Simulation summary

Crystal; Space group; Case; lab value; Functional; Remark; Result
Sr2TiCrO6; #123; (001) in-plane biaxial strain of -2.25%; -; PBE; -; "a-axis length 3.803 Å; unit-cell parameter c 7.941 Å; crystal density 5.366 g/cm³; average nearest-neighbor distance ⟨dNN⟩ 2.070 Å; shortest Cr–X distance (X in the first shell) 1.901 Å; distance from Cr to its farthest first-shell neighbor 1.958 Å"
GeSiCSn; R3m; -; -; rev-vdW-DF2; -; "a-axis length 3.341 Å; unit-cell parameter c 45.57 Å; crystal density 5.234 g/cm³; average nearest-neighbor distance ⟨dNN⟩ 2.150 Å"
La4NiO7; #12; -; -; PBE+U; -; "a-axis length 13.46 Å; unit-cell parameter b 4.043 Å; unit-cell parameter c 9.420 Å; interaxial angle β in the conventional cell 133.5 deg"
Pd2As; #36; (001) in-plane biaxial strain of -1.5%; "Pd2As (Cmc21): a = 3.245, b = 16.844, c = 6.576 Å (on the paper's own axes); unstrained Pd2As (palladoarsenide, monoclinic, P2/m): density = 10.13 g/cm³"; r²SCAN; -; "a-axis length 3.354 Å; unit-cell parameter b 16.63 Å; unit-cell parameter c 6.669 Å; crystal density 10.28 g/cm³; average nearest-neighbor distance ⟨dNN⟩ 2.532 Å; shortest As–X distance (X in the first shell) 2.497 Å"
Ba3Ti2SnO9; #25; -; -; PBEsol; -; "a-axis length 4.021 Å; unit-cell parameter b 12.01 Å; unit-cell parameter c 4.086 Å; crystal density 6.484 g/cm³; average nearest-neighbor distance ⟨dNN⟩ 2.113 Å"
In2GaSe2S; -; atomically thin sheet, uniaxial Δa/a0 = +1.5%, with a the shortest lattice vector; -; PBEsol; -; "a-axis length 3.905 Å; unit-cell parameter b 19.93 Å; average nearest-neighbor distance ⟨dNN⟩ 2.517 Å; out-of-plane distance between the outermost atoms 5.234 Å; shortest In–X distance (X in the first shell) 2.551 Å; distance from In to its farthest first-shell neighbor 2.766 Å"
CoWP; #62; -; -; r²SCAN; -; "a-axis length 5.756 Å; unit-cell parameter b 3.730 Å; unit-cell parameter c 6.685 Å; crystal density 12.67 g/cm³; average nearest-neighbor distance ⟨dNN⟩ 2.231 Å; shortest Co–X distance (X in the first shell) 2.167 Å"
In2Al2AsSb3; Imm2; -; -; r²SCAN; -; "a-axis length 5.695 Å; unit-cell parameter b 5.795 Å; unit-cell parameter c 12.13 Å; crystal density 6.003 g/cm³; average nearest-neighbor distance ⟨dNN⟩ 2.751 Å; shortest Sb–X distance (X in the first shell) 2.768 Å"
ordered Si0.625Ge0.375; #215; -; -; PBEsol; -; "a-axis length 5.512 Å; crystal density 3.553 g/cm³; average nearest-neighbor distance ⟨dNN⟩ 2.375 Å; shortest Si–X distance (X in the first shell) 2.363 Å; distance from Si to its farthest first-shell neighbor 2.395 Å"
Na2TaNbO6; R3; -; -; PBEsol; -; "a-axis length 5.492 Å; unit-cell parameter c 13.65 Å; crystal density 5.808 g/cm³; average nearest-neighbor distance ⟨dNN⟩ 2.020 Å; shortest Ta–X distance (X in the first shell) 1.926 Å"
TiTaC2; #12; +0.75% [001] uniaxial strain; -; r²SCAN; -; "a-axis length 10.32 Å; unit-cell parameter b 3.114 Å; unit-cell parameter c 5.433 Å; crystal density 9.776 g/cm³; average nearest-neighbor distance ⟨dNN⟩ 2.181 Å; shortest C–X distance (X in the first shell) 2.175 Å"
NaCu3F7; #15; -; a = 12.124, b = 7.344, c = 6.924 Å (diffraction structure refinement, on the paper's own axes); PBE; doubtful; "a-axis length 12.31 Å; unit-cell parameter b 7.500 Å; unit-cell parameter c 7.035 Å; crystal density 4.091 g/cm³; average nearest-neighbor distance ⟨dNN⟩ 1.963 Å; interaxial angle β in the conventional cell 119.9 deg"
W2Mo2S5Se3; -; atomically thin sheet; -; PBE; -; "a-axis length 3.237 Å; unit-cell parameter b 11.19 Å; average nearest-neighbor distance ⟨dNN⟩ 2.444 Å; out-of-plane distance between the outermost atoms 3.483 Å"
Al2B4N5P; #164; -; -; PBE+D3(BJ); -; "a-axis length 2.518 Å; unit-cell parameter c 24.45 Å; crystal density 2.452 g/cm³; average nearest-neighbor distance ⟨dNN⟩ 1.808 Å"
Hf2CSi; #166; (0001) in-plane biaxial strain of -2%; -; PBE; -; "a-axis length 3.231 Å; unit-cell parameter c 20.32 Å; crystal density 10.77 g/cm³; average nearest-neighbor distance ⟨dNN⟩ 2.400 Å; shortest Si–X distance (X in the first shell) 2.812 Å; distance from Si to its farthest first-shell neighbor 2.812 Å"
Pt4Zn3Ga3; #10; (001) in-plane biaxial strain of +1.6%; -; PBE; -; "a-axis length 5.379 Å; unit-cell parameter b 4.325 Å; unit-cell parameter c 7.277 Å; crystal density 11.63 g/cm³; average nearest-neighbor distance ⟨dNN⟩ 2.553 Å; shortest Pt–X distance (X in the first shell) 2.519 Å"